Simulation summary

Q: What does SCAN+rVV10 give for MgKRbH4 in #107 (at 15 gigapascals)?
A: The volume is 11.7 Å³/atom.

Task: estimate the HSE06 result for Al3PAsSb in #156.
Answer: calculated direct gap Eg,dir 1.400 eV

Task: estimate the r2SCAN result for Au2ThRb2S4 in #12.
Answer: lowest ω_opt(Γ) (< 0 if imaginary) 17.14 1/cm

Task: estimate the r2SCAN result for Cu2Cs2SSe in #38.
Answer: volume 35.3 Å³/atom

Q: What does PBEsol give for GaZn2PN4 in #82 (remark: without LO-TO splitting)?
A: The highest phonon wavenumber at q = 0 (without LO–TO splitting) is 865 1/cm.

Task: estimate the PBEsol result for AlCuIrHf in #216.
Answer: electron-phonon resistivity at 300 K 65.1 micro-ohm cm

Task: estimate the PET-OMat-S (machine-learned potential) result for SiGe in #38.
Answer: lowest ω_opt(Γ) (< 0 if imaginary) 67.57 1/cm

Task: estimate the r2SCAN result for Ag2Pt3 in #164.
Answer: ΔEf -0.03 eV/atom

Task: estimate the PET-MAD-S 1.6 (machine-learned potential) result for Cu2Cs2Cl2IBr in #38 (uniaxial [001] strain of +4.5%).
Answer: volume 32.2 Å³/atom

Q: What does PBEsol give for GaAuHf in #187 (remark: doubtful: the cell's symmetry or starting geometry may have kept it from a lower structure)?
A: The ΔEf is -0.57 eV/atom.

Q: What does PET-OMat-S (machine-learned potential) give for Zr2VIn3 in R-3m (on the lattice of Zr2VAl3) (remark: without LO-TO splitting)?
A: The highest phonon wavenumber at q = 0 (without LO–TO splitting) is 413 1/cm.

Task: estimate the PET-MAD-S 1.6 (machine-learned potential) result for Pd3In in Pmmn.
Answer: lowest ω_opt(Γ) (< 0 if imaginary) 53.95 1/cm

Measurements on CuAlS2 (I-42d) find a volume of 18.38 Å³/atom (diffraction).
Q: What does HISS give for chalcopyrite CuAlS2 in I-42d?
A: The volume is 18.5 Å³/atom.

Task: estimate the SevenNet-l3i5 (machine-learned potential) result for full-Heusler GaCo2Ti ((001) in-plane biaxial strain of +3%).
Answer: lowest ω_opt(Γ) (< 0 if imaginary) 130.4 1/cm

Q: What does PBEsol+DMFT give for Pt2TiZrSi2 in #115 ((100) in-plane biaxial strain of -1.6%)?
A: The highest long-lived on-site d-electron moment in the paramagnetic (PM) phase is 0.000 Bohr magnetons and the highest instantaneous on-site magnetic moment of the d electrons is 1.567 Bohr magnetons.

Task: estimate the PBEsol result for Al2GaIn2Sb5 in #44.
Answer: lowest ω_opt(Γ) (< 0 if imaginary) 35.38 1/cm, Tr(κL)/3 at 300 K 10.90 W m⁻¹ K⁻¹ and κl,avg (300 K, no isotope scattering) 10.98 W m⁻¹ K⁻¹

Task: estimate the r2SCAN+D3(BJ) result for Sn2SSe2Te in #156.
Answer: lattice parameter along the a axis 3.854 Å, cell length c 12.47 Å, D_calc 5.746 g/cm³ and average nearest-neighbour interatomic distance 2.720 Å

Task: estimate the PET-MAD-S 1.6 (machine-learned potential) result for Au4KCs3 in #221.
Answer: volume 44.1 Å³/atom

Q: What does HSE06 give for AgGaGeSeS3 in P1?
A: The calculated direct gap Eg,dir is 2.973 eV.

Q: What does PBEsol give for Ca2PdH4 in I4/mmm?
A: The K0 is 52 GPa.

Q: What does PBEsol give for AlNi2Pt in #119?
A: The elastic stiffness constant C12 is 169.6 GPa, the elastic stiffness constant C13 is 191.2 GPa, the elastic stiffness constant C33 is 273.9 GPa, the elastic stiffness constant C44 is 106.6 GPa, the largest on-site spin moment is 0.167 Bohr magnetons and the νH is 0.340.

Task: estimate the PBEsol+D3(BJ) result for eta-Sn4Au in #68.
Answer: DOS within ~0.2 eV of EF 0.418 states/eV per atom

Task: estimate the PBEsol result for HfTaNbC3 in Imm2 (-1.5% uniaxial strain along [100]) (remark: without LO-TO splitting).
Answer: highest phonon wavenumber at q = 0 (without LO–TO splitting) 658 1/cm

Task: estimate the vdW-DF3-opt2 result for SnPb2STe2 in #156 ((0001) in-plane biaxial strain of +1.6%).
Answer: calculated Eg 0.28 eV